Simulation summary

We ran DFT (r2SCAN) on Cs3SbF6 (R3) and found that its r2SCAN electronic dielectric constant is 2.36. We ran DFT (r2SCAN) on CoP3 skutterudite and found that its bulk modulus is 158 GPa. In the lab, it shows a bulk modulus of 152 GPa (skutterudite). We ran r²SCAN+D4 on YNbN2I2 (P2_1/m, #11) and found that its cell volume per atom is 25.2 A^3/atom. When Na2H2F3(HF2) (Cm, #8) is calculated with DD-r²SCANH, the calculated band-gap energy is 13.99 eV. We ran DFT (PBE) on β-MnS and found that its cell volume per atom is 20.5 A^3/atom. In the lab, MnS (F-43m) shows a volume of 21.95 Å³/atom (diffraction). We ran DFT (r2SCAN) on La2MgReO6 (P2_1/c, #14) and found that its formation enthalpy is -2.99 eV/atom. We ran r²SCAN+rVV10 on BaMg4SiAs2 (P63/mmc) and found that its cell volume per atom is 24.6 A^3/atom. When Rh2UO6 (P-31m, #162) is calculated with r²SCAN+U, the cell volume per atom is 11.7 A^3/atom. When La3Pd2Au2Zn4 (Immm, #71) is calculated with DFT (r2SCAN), the total magnetic moment per atom is 0.00 μB/atom. When Ba4Fe2Te4I5 (I4/m, #87) is calculated with r²SCAN+rVV10, the total magnetic moment per atom is 0.00 μB/atom. We ran r²SCAN+U on FeScO3 (P63cm) and found that its maximum on-site magnetic moment is 3.85 Bohr magnetons, its μ_0M_s is 0.00 T and its min(E_non-FM) − EFM is -179 meV per magnetic atom. When FeScO3 (R3c) is measured, the ordered moment is 3.71 μB (for Fe, roughly, at 5 K). When LiV2H4 (C2/m) is calculated with DFT (r2SCAN), the density is 3.40 g/cm3, the ΔE vs. competing phases is 76 meV per atom, the energy of cohesion is 3.14 eV/atom and the DOS at EF is 0.17 per eV per atom. When TiCoRhGe (F-43m, #216) is calculated with DFT (r2SCAN), the maximum on-site magnetic moment is 1.62 Bohr magnetons, the μ_0M_s is 0.43 T, the spin polarization ratio at the Fermi energy (absolute value) is 100 % and the min(E_non-FM) − EFM is 33 meV per magnetic atom. When BaThF6 (P-6m2, #187) is calculated with hybrid DFT (HSE06), the cell volume per atom is 15.1 A^3/atom. We ran r²SCAN+U+rVV10 on ScMoI2Br4 (Pmma, #51) and found that its formation enthalpy is -1.24 eV/atom. When Ba2La2CoTe2O12 (R-3, #148) is calculated with r²SCAN+U, the formation enthalpy is -2.52 eV/atom.